* Ba-Pd-Ga compound BaPd₂Ga (No. 59), (001) face: r²SCAN+rVV10 surface energy 0.66 J/m2
* Mg₃SeS₂ (No. 9), gap: HSE06: the Bethe-Salpeter equation (on r²SCAN's bands) binding energy of the lowest singlet exciton by the Bethe-Salpeter equation 0.240 eV, height of the first bright exciton above the lowest singlet 0.000 meV, separation of the lowest singlet from the first that isn't dark 0.000 meV, total oscillator strength of the first bright exciton 0.79 per nm³, best-polarised oscillator strength of the first bright exciton 2.4 per nm³
* CuNb3O8 (P21/c), (101) surface: r²SCAN+rVV10 semilocal ionisation energy 5.82 eV, semilocal electron affinity 4.98 eV
* NdCrO3 (Pnma), (100) surface: r2SCAN surface energy 1.68 J/m2
* CoSn (P6/mmm), (20-21) surface, no spin: RPBE work function 4.38 eV
* KCdAs (P4/nmm): HSE06 computed band gap 0.89 eV
* cesium calcium fluoride Cs₂CaF₄ (No. 139): r²SCAN+U, at the ground state's structure estimated depth of Ce³⁺'s 5d level below the conduction band 1.11 eV
* lutetium indium aluminum nitride LuIn₂₄Al₇N₃₂ (No. 1): r²SCANh net moment 0.00 μB/atom
* barium lanthanum gallium oxide BaLaGaO₄ (No. 19): an estimate of Ce³⁺'s light (PBEsol ΔSCF and a learned potential's force constants) estimated Stokes shift of Ce³⁺ 0.29 eV, estimated width of each of Ce³⁺'s two emission bands at 300 K 222 meV
* scandium aluminum oxide Sc₃AlO₆ (No. 148): r²SCAN+rVV10 shear modulus 95 GPa, Young's modulus 247 GPa
* nickel manganese telluride Ni₂MnTe₃ (No. 11): r²SCAN+rVV10 density 6.95 g/cm³, energy above competing phases 48 meV/atom, cohesive energy 3.72 eV/atom, states at Fermi level 0.64 per eV per atom
* niobium selenide NbSe₃ (No. 11), (100) face: r²SCAN+rVV10 surface energy 0.33 J/m2
* V6FeSi (Pm-3): r2SCAN largest atomic moment 1.51 μB, magnetisation 0.00 T, size of the spin polarisation at Fermi level 0.00 %, lead of parallel spins over the best other order -5 meV per magnetic atom
* magnesium copper germanide MgCu₂Ge₂ (No. 139), (112) face: r2SCAN work function 4.66 eV
* GdNiGa2 (Cmcm), (170) surface: r2SCAN surface energy 1.33 J/m2
* tantalum tungsten oxide Ta₂W₂O₁₁ (No. 166): HSE06 computed band gap 4.34 eV
* nickel rhodium oxide NiRh₂O₄ (No. 109): r²SCAN+U net moment 0.00 μB/atom
* Fe3Pd8 (Cmmm), (130) surface: r2SCAN surface energy 1.93 J/m2
* Gd2Si2O7 (P-1), (001) surface: HSE06, as a correction to r²SCAN electron affinity by HSE06 1.37 eV, ionisation energy by HSE06 7.78 eV
* zinc aluminum oxide Zn₃Al₂₄O₄₀ (No. 8): r2SCAN (remark: the magnetic order is undecided) net moment 0.03 μB/atom
* titanium antimonide Ti₅Sb₃ (No. 62), (010) face: r2SCAN (remark: on (010), next to Ti) energy of H2's fragments side by side in r2SCAN -0.69 eV
* actinium nickel chloride Ac₂Ni₂Cl (No. 166), (0001) face: RPBE (remark: on the Ac side of (0001), next to Ac) barrier to splitting gaseous H2 in RPBE 0.30 eV, transition-state energy for splitting H2 in RPBE 0.30 eV, energy of H2's fragments side by side in RPBE -0.74 eV
* AlGeSe (No. 166): the study of doping limits (r²SCAN+rVV10, against HSE06's band edges) p-type doping limit above the valence-band top -0.91 eV
* gallium aluminum antimonide GaAl₃Sb₄ (No. 215), Si replacing Sb (Si_{Sb}): a hydrogen-like model (on r²SCAN+rVV10's band mass) (remark: a hydrogen-like estimate) defect's deepest level, from the nearer band edge 0.04 eV, Si's acceptor level above the valence-band top 0.04 eV
* magnesium niobium nitride Mg₂NbN₃ (No. 15): r2SCAN energy of formation -1.22 eV/atom
* gadolinium nickel carbide Gd₄Ni₃C₅ (No. 12): r2SCAN bulk modulus 113 GPa
* Cd₄TeSe₃ (No. 25): HSE06+D3 computed band gap 1.35 eV
* magnesium zinc telluride MgZnTe₂ (No. 115), (100) face: r²SCAN+rVV10 (remark: from the mean of two faces 0.3 eV apart) semilocal electron affinity 3.61 eV, semilocal ionisation energy 5.73 eV
* lutetium nickel germanide LuNi₂Ge₂ (No. 139): r2SCAN volume 15.5 Å³/atom
* Y4IrTe3 (Cmmm): r²SCAN+rVV10 density 6.84 g/cm³, energy above competing phases 56 meV/atom, cohesive energy 5.46 eV/atom, states at Fermi level 0.65 per eV per atom
* scandium zirconium nitride Sc₅ZrN₄ (No. 12): r2SCAN energy of formation -1.71 eV/atom
* lead manganese tin telluride Pb₄MnSn₁₁Te₁₆ (No. 8), (010) face: r²SCAN+rVV10 surface energy 0.47 J/m2